At the PBE+D3(BJ) level, AlB$_3$P$_4$ (Imm2) (under 2 GPa pressure) shows a unit cell dimension a of 3.317 angstrom, a b lattice parameter of 12.74 angstrom, a c-axis length of 5.964 angstrom, a density of 2.415 g cm⁻³, an average nearest-neighbor distance of 1.902 angstrom and a mean first-shell distance ⟨R⟩ for the P site of 1.903 angstrom.
According to PET-MAD-S 1.6 (machine-learned potential), AgP$_2$ (silver phosphide) (P2$_1$/c) ((001) in-plane biaxial strain of +1%) has a cell volume per atom of 19.1 A^3/atom. In experiments on unstrained AgP2 (P21/c), the volume is 18.76 Å³/atom (diffraction).
At the PBEsol level, TiWRuAl2 (I4mm) (+2% uniaxial strain along [100]) shows an electronic density of states near the Fermi level (within about 0.2 eV) of 0.748 states/eV per atom and an applied uniaxial stress (σ > 0 for tension) of 2.424 GPa.
According to PBE, Ga$_2$Al$_2$As$_3$Bi (Pm) ((001) in-plane biaxial strain of -1.5%) has a unit cell dimension a of 7.144 angstrom, a b lattice parameter of 4.125 angstrom, a c-axis length of 7.311 angstrom, a density of 5.116 g cm⁻³, an average nearest-neighbor distance of 2.505 angstrom and a shortest center-to-vertex distance in the Ga coordination polyhedron of 2.510 angstrom.
At the MACE-MPA-0 (machine-learned potential) level, HfPtSi (hafnium platinum silicide) (F-43m) shows a Voigt–Reuss–Hill shear modulus of 62.92 GPa, a polycrystalline Young's modulus (Hill) of 169.8 GPa, a single-crystal elastic constant C11 of 256.8 GPa, a single-crystal elastic constant C12 of 153.0 GPa, a single-crystal elastic constant C44 of 71.60 GPa and a Poisson's ratio (Hill) of 0.349.
At the PBEsol level, SiIrGe (P6$_3$/mmc) shows a cell volume per atom of 14.7 A^3/atom.
At the LDA level, HfNbIr$_2$O$_8$ (hafnium niobium iridium oxide) (C2/m) shows a computed bandgap of 0.00 eV.
According to PBEsol, In4SbAs3 (P-43m) (+2% biaxial strain in the (001) plane) has a cell volume per atom of 30.0 A^3/atom.
At the r2SCAN level, ClCs₂HfP (P6̄m2, #187) (remark: doubtful: the gap is so narrow that the bands may be crossed or inverted) shows a computed bandgap of 0.10 eV.
At the r2SCAN level, L12 TiZn3 (Pm-3m) shows a cell volume per atom of 14.6 A^3/atom. When it is measured, the volume is 15.20 Å³/atom (diffraction).
At the PBEsol level, LiSbS$_2$ (P4/mmm) shows a total-energy difference E − E_P3m1 of -91.29 meV/atom.
At the WC level, the Mo-Pt compound MoPt (P4/mmm) shows an electronic density of states near the Fermi level (within about 0.2 eV) of 0.929 states/eV per atom and an avg. Fermi velocity v$_F$ of 4.372 10⁵ m/s.